Simulation summary

- InSbSnTe4, sheet: vdW-DF (remark: doubtful) electron affinity 4.3 eV
- Ba3Sc4O9 in R-3: PBEsol density 5.388 g/cm³, mean distance to the nearest neighbour 2.185 Å, lattice constant a 5.757 Å, lattice constant c 23.70 Å, mean distance from the Sc site to its first shell of neighbours 2.107 Å
- Cr2ZnN in P63/mmc: HSE06 (remark: without LO-TO splitting) highest zone-center phonon frequency 626 cm-1
- hexagonal uranium cobalt germanide (UCo6Ge6) in P6/mmm: PBEsol lattice constant a 5.024 Å, lattice constant c 7.806 Å, density 9.997 g/cm³, mean distance to the nearest neighbour 2.444 Å
- monoclinic silver tantalum oxide (AgTaO3) in C2/m, at 1.5 GPa: r2SCAN-L hole mass (harmonic mean over directions) 1.395 m_e
- wurtz-stannite FeCu2SiS4, spins parallel: PBEsol+U net magnetic moment 0.5 μB/atom
- tetragonal intermetallic Ta4Re3 in I4/mmm: MS-B86bl density of states within about 0.2 eV of the Fermi level 0.207 states/eV per atom
- rhombohedral SnCd4Se2Te3 in R-3m, on the lattice of Pb4SnSe2Te3: WC (remark: doubtful) density of states within about 0.2 eV of the Fermi level 0.336 states/eV per atom
- trigonal GeTiS2Te2 in P-3m1: BEEF-vdW density of states within about 0.2 eV of the Fermi level 0.359 states/eV per atom
- Sc9Pd11 in I4/m, at 4 GPa: PBEsol density of states within about 0.4 eV of the Fermi level 0.625 states/eV per atom
- cubic barium silicide (BaSi2) in P4_332, -1.5% biaxial strain in the (001) plane: r2SCAN lowest optical phonon at the zone centre (negative if imaginary) 60.37 cm⁻¹
- Pt2Ni3B2 in C2/m, at 3 GPa: LDA (VWN) density of states within about 0.2 eV of the Fermi level 0.481 states/eV per atom
- rhombohedral intermetallic Nb3Ru2Mo2 in R-3m: BEEF-vdW theoretical band gap 0.0 eV
- IrB in P-6m2: PBEsol theoretical band gap 0.0 eV
- Mg3CdWO6 in R3m: PET-OMat-S (machine-learned potential) elastic constant C44 27.83 GPa, Poisson's ratio (Hill average) 0.374, longitudinal speed of sound in a polycrystal 5.366 km/s, transverse speed of sound in a polycrystal 2.409 km/s, elastic Debye temperature 341.2 K
- Mn2AlB2 MAB phase in Cmmm, +2.4% biaxial strain in the (100) plane: optB88-vdW theoretical band gap 0.0 eV; vs experiment: unstrained Mn2AlB2 (Cmmm): band gap 0 eV (metallic, no gap)
- trigonal NiCs2TeO6 in P-3m1, at 16 GPa: HSE06 change in volume -23.56 %
- Sr2Cu2O5 in Pbam: HSEsol (remark: doubtful) theoretical smallest direct gap 0.745 eV
- triclinic ordered CuIn0.5Al0.5SSe in P1, at 4.5 GPa: PBEsol volume 20 Å³/atom
- triclinic C24H18N6 in P-1, at 0.5 GPa: r2SCAN+D3(BJ) (remark: without LO-TO splitting) highest zone-center phonon frequency 3296 cm-1
- PuGe2 in C2/c, +1.5% uniaxial strain along [001]: MACE-MPA-0 (machine-learned potential) volume 22 Å³/atom; vs experiment: unstrained PuGe2 (I41/amd): volume 19.36 Å³/atom (diffraction)
- BN in P-6m2, +1% uniaxial strain along [1-100]: rev-vdW-DF2 volume 9 Å³/atom; vs experiment: unstrained BN (F-43m): volume 5.91 Å³/atom (diffraction)
- monoclinic Ga2AlCu4BS8 in C2, -1.5% biaxial strain in the (001) plane: GLLB-SC theoretical smallest direct gap 3.016 eV
- SrIr2P2 in I4/mmm, -1.5% uniaxial strain along [110]: HSE06 density of states within about 0.2 eV of the Fermi level 0.329 states/eV per atom, energy relative to the unstrained cell 4.324 meV/atom, uniaxial stress, positive in tension -5.079 GPa
- trigonal barium nickel oxide (BaNiO2) in P3_121, spins up-up-down: HSE06 net magnetic moment 0.2 μB/atom
- tetragonal vanadium ruthenium zinc silicide (V2Ru4ZnSi) in P4/nmm: MACE-MPA-0 (machine-learned potential) volume 13 Å³/atom
- hexagonal intermetallic K2In in P6/mmm: LAK formation energy -0.1 eV/atom
- orthorhombic calcium tin oxide (Ca2SnO4) in Pbam, +1.5% biaxial strain in the (010) plane: PBEsol energy relative to the unstrained cell 3.670 meV/atom, mean in-plane stress, positive in tension 3.153 GPa
- vacancy-ordered double perovskite Rb2SeBr6, +1.2% uniaxial strain along [111]: TASK hole mass (harmonic mean over directions) 2.255 m_e
- tetragonal intermetallic Zr2Sn in P4/nmm, on the lattice of Zr2Ge: PET-MAD-S 1.6 (machine-learned potential) shear modulus (Hill average) 30.23 GPa, Young's modulus (Hill average) 85.15 GPa, elastic constant C11 164.0 GPa, elastic constant C12 158.8 GPa, elastic constant C13 118.1 GPa, elastic constant C33 293.0 GPa
- Ba2Mg2Sb3 in C2/m, +1% uniaxial strain along [001]: HSE06 theoretical smallest direct gap 0.798 eV, energy relative to the unstrained cell 0.643 meV/atom, uniaxial stress, positive in tension 0.620 GPa
- orthorhombic yttrium manganese iron silicide (YMnFeSi2) in F222, at 12 GPa: LDA density of states within about 0.4 eV of the Fermi level 0.854 states/eV per atom, spin polarisation near the Fermi level -25.67 %, largest spin moment on one atom 1.506 μB